Calculations on BaCa$_{11}$(O$_{2}$)$_{6}$F$_{12}$ [P1, no. 1] with HSE06 yield a calculated energy gap of 5.65 eV.

With r2SCAN+rVV10, we obtain for Zr3Al [Pm-3m] an atomic volume of 20.8 Å³ per atom. In experiments on it, the volume is 21.18 Å³/atom (diffraction).

Calculations on Mg5ZnO6 [C2/m] with r²SCAN yield a net magnetic moment μ of 0.00 μB per atom.

With HSE06, we obtain for orthorhombic HgSe4SiSr [Ama2] a calculated energy gap of 2.41 eV.

Calculations on In4SnO8 [C2/m] with a fit to the RPA's screening (on r2SCAN's bands) yield a screening wavenumber of 1.34 Å⁻¹.

With r²SCAN, we obtain for LiMg$_{5}$Ga$_{3}$ intermetallic [P6$_{3}$/mcm, no. 193] a D$_{calc}$ of 3.24 g cm⁻³, an energy relative to the most stable decomposition products of 52 meV per atom, a cohesive energy of the solid of 2.22 eV per atom and an electronic density of states at the Fermi level N(E$_{F}$) of 0.31 per eV per atom.

Calculations on CaGdPt4 [F-43m] with r²SCAN yield a ΔH$_{f}$ of -1.09 eV per atom.

Calculations on the (112) surface plane of Sc$_{5}$TlGa$_{2}$ intermetallic [I4/mcm, no. 140] with r²SCAN yield an E$_{surf}$ of 1.32 J/m^2.

Calculations on MgIn2S4 [P4122] with r2SCAN+rVV10 yield an atomic volume of 22.0 Å³ per atom. Measurements on MgIn2S4 (Fd-3m) find a volume of 21.80 Å³/atom (diffraction).

Calculations on Er2ZnGe3 [Pnma] with r²SCAN (remark: 4f moments left out) yield a net magnetic moment μ of 0.00 μB per atom.

With the study of a defect (r2SCAN, against HSE06's band edges), we obtain for an iron interstitial defect in X2-Sc$_{2}$SiO$_{5}$ a ΔE$_{f}$ of the defect at midgap under optimal growth conditions for its formation of 2.10 eV and an interstitial formation energy at mid-gap (elemental reference) of 2.10 eV.

With RPA, on RPBE's structures, we obtain for the (001) surface plane of Ta$_{2}$Ni$_{3}$Ru$_{3}$ intermetallic [Pmmm, no. 47] a CO adsorption energy (RPA) of -1.90 eV.

Calculations on the (111) surface of Bi(N3)3 [P-1] with r2SCAN+rVV10 yield an E$_{surf}$ of 0.32 J/m^2.

Calculations on tetragonal Ba$_{2}$MgSi$_{2}$O$_{7}$ with r2SCAN+rVV10 yield an electron DOS mass of 0.49 m0, a density of states effective mass of holes m$_{dh}$ of 15.54 m0, a minimum interband spacing to the next-higher band over near-edge electron states of 0.97 eV, a lightest principal electron mass of 0.46 m0, a largest principal value of the conduction-band effective mass tensor of 0.57 m0 and a magnitude of the exchange splitting of the conduction band edge of 0.00 eV.

With r²SCAN, we obtain for Ti$_{3}$Rh$_{2}$In$_{3}$ intermetallic [P$\bar{6}$2m, no. 189] a ΔH$_{f}$ of -0.56 eV per atom.

With HSE06, we obtain for Ag$_{2}$In$_{2}$GeSe$_{6}$ [Cc, no. 9] a calculated energy gap of 1.36 eV. Experiment gives it a band gap of 1.62 eV (100 K, optical absorption edge).